TaGaBa2O6 [P4/mmm] | HSE06@PBE | calculated band-gap energy 3.12 eV
PbSi2N4 [Imma] | GLLB-SC | harmonic mean of the directional hole effective masses 0.639 mₑ
CaH2GeO4 [I-42d], under an applied pressure of 6 GPa | DFT (r2SCAN) | lattice parameter a 6.983 angstrom | lattice parameter c 6.356 angstrom | ρ_calc 3.830 g/cm^3 | mean nearest-neighbour distance 1.415 angstrom | avg. NN distance at the Ca site (8 neighbors) 2.450 angstrom
Sn2Ge3SiN8 [C2/m] | MACE-MPA-0 (machine-learned potential) (remark: without LO-TO splitting) | highest-frequency Γ mode without LO–TO splitting 740 cm^-1
NiCoCaP2 [I-4m2], under uniaxial strain of +3.6% in the [001] direction | optB86b-vdW | magnetic moment 0.18 Bohr magnetons per atom
ordered W0.25Mo0.75N [Fmm2], under uniaxial strain of -0.8% in the [010] direction | DFT (PBEsol) | calculated band-gap energy 0.00 eV
Sn2W2S5Te3 [P3m1], (0001) plane strained biaxially by +0.5% | r²SCAN+D3(BJ) | lattice parameter a 3.389 angstrom | lattice parameter c 27.67 angstrom | ρ_calc 6.927 g/cm^3 | mean nearest-neighbour distance 2.692 angstrom | minimum first-shell coordination distance d_min of Te 2.714 angstrom | maximum distance from Te to its first-shell neighbors 3.849 angstrom
C54 TiSi2 [Fddd], (001) plane strained biaxially by -2% | DFT-LDA | calculated band-gap energy 0.00 eV; vs experiment: unstrained TiSi2 (Fddd): band gap = 0 eV (a metal, no gap)
PVO4 [Cmmm] | hybrid DFT (HSE06) (remark: not the ground state; doubtful: the k-mesh, or the interpolation on it, may be too coarse) | maximum site-projected spin moment 0.960 μB; vs experiment: PVO4 (Cmcm): ordered moment = 0.8 μB (for V, 2 K, neutron powder diffraction)
CuCeCaO4 [Aem2] | MACE-MPA-0 (machine-learned potential) | mean atomic volume 13.0 Å³ per atom
PbSiGe2 [F-43m] | DFT (PBE) | density of states within about 0.4 eV of the Fermi energy 0.175 states/eV per atom | E − E(P-4m2 ordering) 18.10 meV/atom | Hill shear modulus 28.21 GPa | Hill Young's modulus E_H 70.39 GPa | highest phonon frequency at q = 0 for the cell used in the calculation 330.8 cm^-1 | Poisson's ratio (Voigt–Reuss–Hill average) 0.248
NaBiTi2O6 [P4mm], at 4 GPa | DFT-LDA | (V − V_0)/V_0 -3.119 %
Ce3ZrO8 [P4/mmm], started as P-4m2 | hybrid DFT (HSE06) | calculated band-gap energy 3.60 eV
Ti4CN3 [Pmmm], -3% biaxial strain in the (010) plane, other dimensions held | DFT-LDA | density of states within about 0.2 eV of the Fermi energy 0.352 states/eV per atom | energy relative to the unstrained structure 44.96 meV/atom | direction-averaged in-plane stress σ_ip (positive for tension) -27.84 GPa
MgSiN2 [R3m], (0001) plane strained biaxially by -3% | DFT (PBE) | ε_zz (z normal to the (0001) plane) 0.988 %
MnGeS2 [C2/m], (001) plane strained biaxially by -0.5% | DFT (PBE) | maximum distance from Ge to its first-shell neighbors 2.712 angstrom | ε_zz (z normal to the (001) plane) 0.427 %
Cu5Ni2 [C2/m], (001) plane strained biaxially by +3.6% | DFT (PBEsol) | density of states within about 0.2 eV of the Fermi energy 0.548 states/eV per atom | energy relative to the unstrained structure 16.86 meV/atom | direction-averaged in-plane stress σ_ip (positive for tension) 5.838 GPa
ordered CdS0.5Se0.5 [P3m1], (0001) plane strained biaxially by +1% | optB88-vdW (remark: doubtful: the differences between the cells may be largely numerical noise or rounding) | electron effective mass 0.07 mₑ
PbGe2C [P3m1], (0001) plane strained biaxially by -3%, remaining dimensions unchanged | optB88-vdW | density of states within about 0.2 eV of the Fermi energy 0.431 states/eV per atom | mean magnitude of the group velocity on the Fermi surface 5.847 10⁵ m/s
Cd2BeSe2Te [P3m1] | GLLB-SC | harmonic mean of the directional hole effective masses 0.296 mₑ
Y2O2Te [I4/mmm], (001) plane strained biaxially by +1% | CHGNet 0.3.0+D3(BJ) (machine-learned potential) | mean atomic volume 18.8 Å³ per atom
ordered GaAs0.8Sb0.2 [R3m], (10-10) plane strained biaxially by -3%, remaining dimensions unchanged | DFT (PBE) | energy relative to the unstrained structure 21.87 meV/atom | direction-averaged in-plane stress σ_ip (positive for tension) -4.848 GPa
CoNi5Si2Ge [Amm2] | PET-OMat-S (machine-learned potential) | bulk modulus B_0 190 GPa
SnSi5C6 [Pm] | GLLB-SC | electron effective mass 0.31 mₑ